First-principles data

We ran PBEsol on Ga2CO (R-3m) and found that its D_calc is 6.810 g/cm³, its mean distance to the closest neighbouring atom is 2.132 Å, its lattice constant a is 3.080 Å, its c-axis length is 14.91 Å and its mean distance between the gallium site and the 6 closest atoms is 2.172 Å.

We ran PBE on tetragonal ZrNbO₄ (P4̄m2) and found that its D_calc is 6.182 g/cm³, its mean distance to the closest neighbouring atom is 2.058 Å, its lattice constant a is 3.591 Å, its c-axis length is 5.169 Å and its mean distance between the niobium site and the 4 closest atoms is 2.043 Å.

When tetragonal Ga₂Ru (P4/mmm) is calculated with PBEsol, the D_calc is 8.027 g/cm³, the mean distance to the closest neighbouring atom is 2.529 Å, the lattice constant a is 4.182 Å, the c-axis length is 2.845 Å and the mean distance between the ruthenium site and the 8 closest atoms is 2.529 Å.

We ran r2SCAN on BaSnZr2O6 (Cmcm) and found that its D_calc is 6.013 g/cm³, its mean distance to the closest neighbouring atom is 2.193 Å, its lattice constant a is 8.419 Å, its b lattice parameter is 8.310 Å, its c-axis length is 8.439 Å and its mean distance between the tin site and the 4 closest atoms is 2.381 Å.

We ran r2SCAN on cubic Cs₂RbBiF₆ (Fm3̄m) (-0.8% (001) biaxial strain) and found that its D_calc is 4.809 g/cm³, its mean distance to the closest neighbouring atom is 2.527 Å, its minimum first-shell coordination distance d_min of Cs is 3.446 Å, its maximum first-shell Cs–neighbour separation r_max is 3.464 Å and its εzz (z normal to the (001) plane) is 0.258 %.

When rhombohedral WTaCAl (R3m) is calculated with PBE, the D_calc is 11.77 g/cm³, the mean distance to the closest neighbouring atom is 2.317 Å, the lattice constant a is 3.062 Å, the c-axis length is 21.06 Å and the mean distance between the tantalum site and the 3 closest atoms is 2.167 Å.

We ran PBEsol on rutile-type nickel difluoride (remark: not the ground state) and found that its D_calc is 4.898 g/cm³, its mean distance to the closest neighbouring atom is 1.986 Å, its lattice constant a is 4.619 Å, its c-axis length is 3.074 Å and its mean distance between the nickel site and the 6 closest atoms is 1.995 Å. In the lab, it shows a density of 4.82 g/cm³ (rutile) and a = 4.651, c = 3.084 Å (diffraction).

When cubic K₂LuAgI₆ (Fm3̄m) is calculated with PBEsol, the D_calc is 4.631 g/cm³, the mean distance to the closest neighbouring atom is 3.169 Å, the lattice constant a is 11.72 Å and the mean distance between the silver site and the 6 closest atoms is 2.936 Å.

We ran PBE on cubic vanadium dioxide (Fm3̄m) and found that its D_calc is 5.149 g/cm³, its mean distance to the closest neighbouring atom is 2.056 Å, its lattice constant a is 4.747 Å and its smallest separation between any vanadium atom and another atom is 2.056 Å. Measurements on VO2 (P21/c) find a density of 4.65 g/cm³ (specific gravity).

We ran PBE+D3(BJ) on trigonal ordered In₀.₇₅Ga₀.₂₅S (P3m1) and found that its D_calc is 4.509 g/cm³, its mean distance to the closest neighbouring atom is 2.488 Å, its lattice constant a is 3.798 Å, its c-axis length is 15.99 Å and its mean distance between the sulfur site and the 3 closest atoms is 2.488 Å.

We ran PBEsol on trigonal Sn₂CGe (P3m1) and found that its D_calc is 6.153 g/cm³, its mean distance to the closest neighbouring atom is 2.340 Å, its lattice constant a is 3.908 Å, its c-axis length is 13.14 Å and its mean radius of the first coordination shell around the tin site is 2.382 Å.

When Sr2TiHfO6 (I4/m) is calculated with PBE, the D_calc is 6.293 g/cm³, the mean distance to the closest neighbouring atom is 2.124 Å and the lattice constant a is 5.679 Å.